In the lab, unstrained GeTe (R3m) shows an optical gap of 0.8 eV (crystalline, approximate absorption edge, probably Burstein-shifted above the true gap).
Task: estimate the HSE06 result for α-GeTe in R3m (-2.4% biaxial strain in the (10-10) plane, other dimensions held).
Answer: calculated energy gap 0.4 eV

Task: estimate the PET-OMAD-S (machine-learned potential) result for stannite Cu2Se4SnZn (-2.4% uniaxial deformation along [110], cell otherwise fixed).
Answer: strain energy per atom 4.231 meV per atom and stress along the uniaxial loading direction (positive for tension) -2.548 GPa

Q: What does LDA give for HfPtSi in #216?
A: The wavenumber of the lowest-lying optical phonon at the Brillouin zone centre (negative if imaginary) is 187.7 cm-1.

Task: estimate the DD-RSH-CAM result for OPYZn in #166.
Answer: calculated energy gap 2.3 eV

Task: estimate the HSE12 result for AlLa2Si in #38.
Answer: calculated energy gap 0.0 eV

Task: estimate the r2SCAN result for Ti3SnO8 in P-43m.
Answer: mean atomic volume 10 A^3/atom

In the lab, TiAu (Pm-3m) shows a volume of 17.23 Å³/atom (diffraction).
Task: estimate the r2SCAN result for B11 TiAu in P4/nmm.
Answer: mean atomic volume 17 A^3/atom

Q: What does HISS give for ordered Cs0.5K0.25Rb0.25AuSe in #44 (-2% uniaxial deformation along [100])?
A: The calculated lowest direct band-gap energy E_dir is 3.154 eV.

Q: What does HSE06 give for Al4CuNi3 in #123?
A: The calculated energy gap is 0.0 eV.

Q: What does r2SCAN give for Rb2TiF6 in Fm-3m?
A: The photon energy at which the absorption coefficient reaches 10 μm⁻¹ is 5.835 eV, the reflectance at 589 nm is 4.644 %, the index of refraction n for 589 nm light is 1.549, the extinction coefficient k at 589 nm is 0.000 and the index of refraction n for 193 nm light is 1.266.

Q: What does r2SCAN give for MgCu2SnTe3Se in Cm (remark: doubtful)?
A: The me* is 0.07 mₑ.

Experiment gives unstrained Cd2O4Sn (Pbam) a volume of 12.51 Å³/atom (diffraction).
Task: estimate the r2SCAN+SOC result for Sr2PbO4-type Cd2O4Sn ((100) in-plane biaxial strain of -1.2%).
Answer: mean atomic volume 13 A^3/atom